Calculated properties

According to HSE03+SOC, PtCoW<sub>2</sub> (space group I4/mmm, No. 139) has a calculated band gap E<sub>g</sub> of 0.00 eV. At the r2SCAN+D3(BJ) level, a two-dimensional crystal of SbVS<sub>4</sub> (space group P2/m, No. 10) (2L) shows a work function φ of 5.76 eV. According to PBEsol, Al<sub>3</sub>Ga<sub>2</sub>CuY<sub>3</sub> (space group P-62m, No. 189) has an average DOS within approximately ±0.2 eV of the Fermi level of 0.440 states/eV per atom, a G<sub>VRH</sub> of 59.82 GPa, a Hill Young's modulus E<sub>H</sub> of 146.1 GPa, a C<sub>11</sub> of 145.9 GPa, a C<sub>12</sub> of 54.02 GPa and a C<sub>13</sub> of 58.77 GPa. At the r2SCAN level, the (100) facet of Ac<sub>2</sub>SrS<sub>2</sub>H<sub>4</sub> (space group I4/mmm, No. 139) (t<sub>film</sub> = 8.3 Å) shows a surface energy per unit area of 0.87 J/m². At the HSE06 level, the (010) facet of NiPt<sub>5</sub>GeSi<sub>2</sub> (space group Amm2, No. 38) (t<sub>film</sub> = 17.3 Å) shows an average DOS within approximately ±0.2 eV of the Fermi level of 0.149 states/eV per atom. According to vdW-DF3-opt1, Cl substituting for C in Ti2GaC MAX phase (space group P63/mmc) (1 in 8) (remark: doubtful: it includes the strain energy of another functional's geometry) has a ΔE<sub>sub</sub> of 1.26 eV. At the r2SCAN level, the Ge<sub>Ga</sub> defect in GaZn<sub>2</sub>NO<sub>2</sub> (space group Cmc2<sub>1</sub>, No. 36) (substitution level 1/6) shows a unit-cell parameter a of 9.622 Å, a unit cell dimension b of 5.606 Å, a unit-cell parameter c of 5.246 Å, a mean distance between the dopant and its 4 nearest neighbours of 1.834 Å and a lattice volume change on a per-atom basis of 0.765 %. At the PBEsol level, the Cd<sub>Ga</sub> defect (site 1 of 3) in ordered Ga<sub>0.75</sub>Al<sub>0.25</sub>P<sub>0.5</sub>Sb<sub>0.5</sub> (space group R3m, No. 160) (substitution level 1/12) shows a ΔE<sub>sub</sub> of 0.29 eV. According to DD-r2SCANH, AgCuS (space group Cmcm) has a calculated largest energy gap near the Fermi level of 0.968 eV and a calculated ε(lowest unoccupied) − ε(highest occupied) of 0.968 eV. In experiments on AgCuS (room-temperature orthorhombic (beta), Cmc21), the band gap is 0.9 eV (optical diffuse reflectance). At the HSE06 level, the neutral V<sub>Pd</sub> defect in Ga<sub>2</sub>PdY (space group Cmcm, No. 63) (supercell size: 32 atoms) shows an average DOS within approximately ±0.4 eV of the Fermi level of 0.346 states/eV per atom. At the PBEsol level, the neutral N<sub>i</sub> defect in Sc<sub>8</sub>CN<sub>3</sub>S<sub>3</sub> (space group R-3m, No. 166) (supercell size: 30 atoms) shows an average DOS within approximately ±0.4 eV of the Fermi level of 0.299 states/eV per atom. At the MACE-MPA-0 (machine-learned potential) level, TlHgRbCl<sub>6</sub> (space group P312, No. 149) shows a lowest zone-centre optic mode frequency (negative when imaginary) of 22.57 cm⁻¹. According to SOGGA, the (110) facet of GaZn<sub>2</sub>Ag<sub>8</sub> (space group C2/m, No. 12) (t<sub>film</sub> = 7.8 Å) (remark: doubtful: it includes the strain energy of another functional's geometry) has a surface energy per unit area of 1.28 J/m². At the PBEsol level, WNb<sub>2</sub>HfC<sub>4</sub> (space group Cm, No. 8) shows a Debye temperature (elastic) of 648.5 K. At the HSE06 level, RuNb<sub>3</sub> (space group P4/mmm, No. 123) shows an average DOS within approximately ±0.4 eV of the Fermi level of 0.460 states/eV per atom. At the HSE12s level, the (010) facet of Sn<sub>2</sub>Au<sub>2</sub>Sb (space group Cmc2<sub>1</sub>, No. 36) (t<sub>film</sub> = 6.3 Å) shows a calculated band gap E<sub>g</sub> of 0.00 eV.